First-principles data

InAlBSb3 in Cm, (010) slab, slab thickness = 6.2 Å by r2SCAN -> computed direct band gap 0.491 eV
ordered In0.2Ga0.8As in I-4m2 by HSE06 -> computed direct band gap 0.965 eV; vs experiment: In0.2Ga0.8As (alloy, F-43m): band gap = 1.13 eV (film, 300 K, direct; epitaxial single crystal on (100) GaAs, n = 1e17-1e18 cm-3, electroreflectance)
NaLiTe in P4/nmm, (100) surface, 11.2 Å film by sX-LDA -> computed direct band gap 2.175 eV
Rb2NbO3F in I4mm, (100) slab, slab thickness = 8.0 Å by HSE06 -> computed direct band gap 5.207 eV
ordered HgSe0.5Te0.5 in Pmn2_1, (100) slab, slab thickness = 13.4 Å by r2SCAN -> computed direct band gap 0.553 eV
TlPO3 in P2_1/c by HSE12s -> computed direct band gap 5.351 eV
Al2O3 in C2/c, (010) slab, slab thickness = 11.5 Å by sX-LDA -> computed direct band gap 5.010 eV; vs experiment: bulk Al2O3 (α, R-3c): band gap = 8.8 eV (300 K)
SnHgSe2 in R3m by HSE06+D3(BJ) -> computed direct band gap 0.763 eV
Pb3SnSe4 in P4/mmm, (110) slab, slab thickness = 6.1 Å by PBEsol -> computed direct band gap 1.073 eV
ordered W0.5Mo0.5AlN2 in P3m1, (11-20) slab, slab thickness = 4.5 Å by r2SCAN -> computed direct band gap 0.177 eV
orthorhombic antiperovskite Sr3SiO, (100) slab, slab thickness = 10.6 Å by PBEsol -> computed direct band gap 0.150 eV; vs experiment: Sr3SiO (Pnma): optical gap = 0.84 eV (from a Tauc plot for a direct gap, at room temperature, by diffuse reflectance, on a pressed powder)
Be2ZnTe3 in Cc, (010) surface, 6.1 Å film by HSE06 -> computed direct band gap 2.424 eV
pseudo-scheelite CsO4I by HSE06 -> computed direct band gap 4.822 eV
BaSnS3 in Pnma, (010) slab, slab thickness = 5.9 Å by HSEsol -> computed direct band gap 2.855 eV
In4GeS3 in Pmmn, (100) slab, slab thickness = 5.5 Å by HSE06 -> computed direct band gap 1.186 eV
MgZrN2 in I4_1/amd, (110) slab, slab thickness = 4.7 Å by HSE06 -> computed direct band gap 1.231 eV
CdTe in Pnma, (001) surface, 15.3 Å film by sX-LDA -> computed direct band gap 1.558 eV; vs experiment: bulk CdTe (zincblende, F-43m): band gap = 1.56 eV (300 K)
ordered ScSBr0.5I0.5 in Pmm2 by GLLB-SC -> computed direct band gap 3.308 eV
Th2N2Se in P-3m1, (11-20) surface, 4.0 Å film by HISS -> computed direct band gap 2.667 eV
Hg2Zn3Se3Te2 in R3m, (11-20) surface, 8.5 Å film by HSE12 -> computed direct band gap 2.135 eV
ordered Sc0.5Ga0.5N in C2/m, (010) slab, slab thickness = 7.7 Å by r2SCAN (remark: doubtful: the cell's symmetry or starting geometry may have kept it from a lower structure) -> computed direct band gap 0.641 eV
Y2Zr2O7 in C2/m, (010) surface, 4.7 Å film by HSE06 -> computed direct band gap 4.576 eV
Sn2PtSe6 in C2/m, two-dimensional crystal, layer number N = 1 by HISS+SOC -> computed direct band gap 2.061 eV
SrHOI in Pnma by r2SCAN -> computed direct band gap 4.539 eV